Simulation summary

DFT-HSE06 run on Sr3AlPO3 (P6_3/mmc, hexagonal) finished: calculated band gap = 1.63 eV
DFT-HSE06 run on MgAu5As (P4/mmm, tetragonal) finished: calculated band gap = 0.00 eV
DFT-HSE06 run on InGa2N3 (P3m1), +1.2% biaxial strain in the (0001) plane finished: calculated band gap = 1.54 eV
B3PW91 run on Cs2TeBr6 (I4/mmm, tetragonal) finished: calculated band gap = 3.21 eV [measured: Cs2TeBr6 (Fm-3m): optical gap = 1.9 eV (powder, absorption edge)]